{"formula": "CuAu-ordered AgInSe2", "sg": "P-4m2", "observed": "AgInSe2 (I-42d): transverse speed of sound 1.51 km/s (by ultrasonic resonance interference, on a polycrystal); AgInSe2 (chalcopyrite, I-42d): Debye temperature 138 K (single crystal); AgInSe2 (tetragonal chalcopyrite, I-42d): longitudinal speed of sound 3.296 km/s (ceramic, ultrasonic resonance interference)", "xc": "DFT-PBEsol", "elastic constant C44 [GPa]": 20.11, "Poisson's ratio (Hill average)": 0.380, "longitudinal speed of sound in a polycrystal [km/s]": 3.563, "transverse speed of sound in a polycrystal [km/s]": 1.570, "elastic Debye temperature [K]": 175.3}
{"formula": "ScPt2In", "sg": "I-4m2", "xc": "DFT-PBEsol", "elastic Debye temperature [K]": 249.9}